Calculated properties

Calculations on trigonal Hf$_{4}$Ge$_{2}$N$_{3}$ [P-3m1] with r2SCAN yield a calculated band gap of 0.00 eV.
With r2SCAN+rVV10, we obtain for monoclinic Hg$_{3}$O$_{2}$Cl$_{2}$ [P2$_{1}$/c] a calculated band gap of 1.93 eV.
Calculations on orthorhombic ordered In$_{0.5}$Ga$_{0.5}$N [Pna2$_{1}$] with r2SCAN yield a calculated band gap of 0.98 eV. In the lab, In0.5Ga0.5N (alloy, wurtzite, P63mc) shows a band gap of 1.75 eV (film, 295 K, optical absorption).
Calculations on monoclinic Sr$_{2}$Si$_{3}$O$_{8}$ [P2$_{1}$/c] with HSE06 yield a calculated band gap of 6.21 eV.
With G0W0 with spin-orbit coupling, we obtain for trigonal ordered Mg$_{0.8}$Cd$_{0.2}$Te [P3m1] a calculated band gap of 2.74 eV.
Calculations on Zn2NF [Pna21] with HSE06 yield a calculated band gap of 2.46 eV. Experimentally, Zn2NF (phase not stated) has a band gap of 2.8 eV.
With HSE06, we obtain for orthorhombic K$_{5}$DyO$_{4}$ [Pmmn] (remark: 4f levels left out) a calculated band gap of 3.46 eV.
Calculations on hexagonal EuHg$_{4}$P$_{12}$Te [P-6] with HSE06 yield a calculated band gap of 0.00 eV.
With HSE06, we obtain for VMnP [Pnma] a calculated band gap of 0.00 eV.
With DD-r2SCANH, we obtain for garnet-type Dy$_{3}$Sc$_{2}$Ga$_{3}$O$_{12}$ (remark: 4f levels left out) a calculated band gap of 6.64 eV.
With DD-r2SCANH with spin-orbit coupling, we obtain for tetragonal Li$_{2}$MgBr$_{4}$ [I4/mmm] a calculated band gap of 6.53 eV.
With HSE06+D3, we obtain for tetragonal ordered Mg$_{0.8}$Cd$_{0.2}$S [I4/m] a calculated band gap of 3.09 eV.